Th2O2NH (P-4m2) by DFT (r2SCAN) -> bulk modulus 160 GPa
intermetallic ReCoOs (Ama2) by DFT (r2SCAN) -> bulk modulus 337 GPa
copper sulfide Cu2S (Fm-3m), treated as non-magnetic by DFT (r2SCAN) -> bulk modulus 108 GPa
intermetallic WRh6Pt2Zn (P2/m) by DFT (r2SCAN) -> bulk modulus 258 GPa
niobium cobalt phosphide Nb4CoP (P4/mcc) by DFT (r2SCAN) -> bulk modulus 204 GPa
ScCr2Be6 (R-3m) by DFT (r2SCAN) -> bulk modulus 109 GPa
Na2Tl10O5I2 (C2/m) by r²SCAN+rVV10 -> bulk modulus 22 GPa
NaRe3O2N4 (C2/c) by DFT (r2SCAN) -> bulk modulus 107 GPa
intermetallic HfNiAl (P-62m) by DFT (PBE) -> bulk modulus 146 GPa
sodium gallium hydride NaGaH4 (P3_121) by DFT (r2SCAN) -> bulk modulus 14 GPa
gadolinium tungsten beryllium boride GdW2BeB5 (P6_3/mmc) by DFT (r2SCAN) -> bulk modulus 249 GPa
calcium cobalt gallium carbide Ca2Co2GaC (Immm) by DFT (r2SCAN) -> bulk modulus 86 GPa
tantalum hydride Ta9H7 (Imm2) by DFT (r2SCAN) -> bulk modulus 218 GPa
Gd2Mo2O7 (I41/a) by r²SCAN+U -> bulk modulus 194 GPa [measured: Gd2Mo2O7 (Fd-3m): bulk modulus = 151.8 GPa (powder, 295 K, synchrotron XRD in a diamond anvil cell)]
YbBeGe (P4/nmm) by DFT (r2SCAN) -> bulk modulus 72 GPa
LiNpO4 (C2/m), no spin by DFT (r2SCAN) -> bulk modulus 69 GPa
PdPtAg2Cd4 (P4/mmm) by r²SCAN+rVV10 -> bulk modulus 115 GPa
lutetium platinum oxide LuPt3O4 (Pm-3n), treated as non-magnetic by DFT (r2SCAN) -> bulk modulus 216 GPa
strontium osmium boride SrOs2B2 (I4/mmm) by DFT (r2SCAN) -> bulk modulus 107 GPa
lithium hafnium iridium hydride LiHfIr2H6 (Fm-3m) by DFT (r2SCAN) -> bulk modulus 163 GPa
LuIr2 (R-3m) by DFT (PBE) -> bulk modulus 209 GPa
HP-KB3O5 by r²SCAN+rVV10 -> bulk modulus 70 GPa
intermetallic Li2CuSn (F-43m) by DFT (r2SCAN) -> bulk modulus 58 GPa
K2HgSnTe4 (I-42m) by r²SCAN+rVV10 -> bulk modulus 21 GPa
ScNbNi2Sn2 (R3m) by DFT (r2SCAN) -> bulk modulus 129 GPa
magnesium titanium boride Mg3Ti2B10 (Cmmm) by DFT (PBE) -> bulk modulus 186 GPa
molybdenum rhenium boride MoReB (P4/mbm) by DFT (r2SCAN) -> bulk modulus 348 GPa
thallium gold sulfide TlAuS (Pmma) by r²SCAN+rVV10 -> bulk modulus 33 GPa
BaAl2GeSi (P4/mmm), treated as non-magnetic by DFT (r2SCAN) -> bulk modulus 51 GPa
thallium copper oxide Tl2Cu2O3 (C2/m) by r²SCAN+rVV10 -> bulk modulus 50 GPa
Ruddlesden–Popper Li2SrTa2O7 (I4/mmm) by DFT (r2SCAN) -> bulk modulus 120 GPa
intermetallic Zr2Ta3Os3Ir2 (Immm) by DFT (PBE) -> bulk modulus 230 GPa